Simulation summary

crystal; symmetry; case; functional; remark; highest-frequency Γ mode without LO–TO splitting [cm⁻¹]; experiment
sphalerite ZnSe; -; uniaxially strained by +0.75% along [110]; LDA+U; without LO-TO splitting; 219; unstrained ZnSe (zinc blende, F-43m): highest zone-centre phonon = 205 cm⁻¹ (powder, 300 K, Raman scattering)
AgPS3; Immm; -; PET-OMAD-S (machine-learned potential); without LO-TO splitting; 621; -
AlIn3P2AsSb; P1; -; DFT (PBEsol); without LO-TO splitting; 404; -
Heusler Co2FeSi; -; +2.25% (001) biaxial strain; DFT-LDA; without LO-TO splitting; 336; -
Na2CaPbBr6; R3; -; DFT (PBEsol); without LO-TO splitting; 185; -
CsHgBiF6; P3; -; SevenNet-l3i5 (machine-learned potential); without LO-TO splitting; 373; -
LaAgZn2; R3m; -; DFT (PBEsol); without LO-TO splitting; 180; -
Sc3Hf2AlRh6; Immm; -; DFT (PBEsol); without LO-TO splitting; 289; -
TiZr2S3Se3; P3m1; cell parameters taken from HfZr2S3Se3; r2SCAN+D3(BJ); without LO-TO splitting; 329; -
AlSe; Fm-3m; -; HSE06 hybrid DFT; without LO-TO splitting; 122; -
TaMnCoAl; F-43m; external pressure of 1.5 GPa; DFT (PBEsol); without LO-TO splitting; 342; -
ordered NaBa0.5Sr0.5As; P-4m2; -; N12; without LO-TO splitting; 167; -